Simulation summary

Q: What does PBE+D3(BJ) give for ordered In<sub>0.2</sub>Al<sub>0.8</sub>Sb (Cm)?
A: The calculated largest energy gap near the Fermi level is 0.646 eV and the calculated E<sub>gap</sub> (HOMO-LUMO) is 0.646 eV.

Task: estimate the PBE0 result for tin substituting for arsenic in AlGa<sub>2</sub>P<sub>2</sub>As (P3m1) (site fraction 1/4).
Answer: calculated largest energy gap near the Fermi level 0.806 eV and calculated E<sub>gap</sub> (HOMO-LUMO) 0.000 eV

Q: What does LDA give for O substituting for N (next to 1 Al, 2 Ga and 1 Sc) in ScGaAl2N4 (Pm) (under +1.6% of biaxial strain in the (001) plane ({10-10} on the underlying hexagonal axes), 12.5% O)?
A: The calculated largest energy gap near the Fermi level is 2.315 eV and the calculated E<sub>gap</sub> (HOMO-LUMO) is 0.000 eV.

Q: What does HSE06@PBE give for ε-InSe (P-6m2)?
A: The calculated largest energy gap near the Fermi level is 0.894 eV and the calculated E<sub>gap</sub> (HOMO-LUMO) is 0.894 eV.
When InSe (P-6m2) is measured, the band gap is 1.31 eV (4 K, near-band-edge photoluminescence peak).

Q: What does rVV10 give for a neutral Se vacancy in Ge4S2SeTe (Pm) (32-atom cell)?
A: The calculated largest energy gap near the Fermi level is 0.449 eV and the calculated E<sub>gap</sub> (HOMO-LUMO) is 0.449 eV.

Q: What does PBEsol give for mercury substituting for indium in ZB InP (site fraction 1/16)?
A: The calculated largest energy gap near the Fermi level is 0.567 eV and the calculated E<sub>gap</sub> (HOMO-LUMO) is 0.000 eV.
In experiments on undoped InP (zinc blende, F-43m), the band gap is 1.34 eV (300 K).

Task: estimate the PBEsol result for a neutral vacancy on the germanium sublattice in ordered Ge<sub>0.5</sub>Sn<sub>0.25</sub>Si<sub>0.25</sub>O<sub>2</sub> (Immm) (36-site supercell).
Answer: calculated largest energy gap near the Fermi level 1.802 eV and calculated E<sub>gap</sub> (HOMO-LUMO) 0.000 eV

Q: What does HSE06@PBE give for a neutral vacancy on the oxygen sublattice (site 5 of 8) in AlGa<sub>3</sub>GeO<sub>8</sub> (Cm) (26-site supercell)?
A: The calculated largest energy gap near the Fermi level is 2.616 eV and the calculated E<sub>gap</sub> (HOMO-LUMO) is 2.616 eV.

Q: What does HSE06 give for PtS<sub>2</sub> (P-3m1)?
A: The calculated largest energy gap near the Fermi level is 0.549 eV and the calculated E<sub>gap</sub> (HOMO-LUMO) is 0.549 eV.
Measurements on PtS2 (P-3m1) find a band gap of 0.95 eV.

Task: estimate the r2SCAN+D3(BJ) result for zinc-blende GaAs (F-43m).
Answer: calculated largest energy gap near the Fermi level 1.004 eV and calculated E<sub>gap</sub> (HOMO-LUMO) 1.004 eV
Measurements on it find a band gap of 1.4 eV (300 K).

Task: estimate the TPSS result for a neutral vacancy on the oxygen sublattice in rutile GeO<sub>2</sub> (P4<sub>2</sub>/mnm) (24-site supercell).
Answer: calculated largest energy gap near the Fermi level 1.540 eV and calculated E<sub>gap</sub> (HOMO-LUMO) 1.540 eV
Experimentally, undoped GeO2 (rutile, P42/mnm) has a band gap of 4.68 eV.

Task: estimate the r2SCAN result for neutral arsenic on the aluminum site (site 2 of 2) in ordered Ga<sub>0.2</sub>Al<sub>0.8</sub>As (Imm2) (30-site supercell).
Answer: calculated largest energy gap near the Fermi level 0.725 eV and calculated E<sub>gap</sub> (HOMO-LUMO) 0.725 eV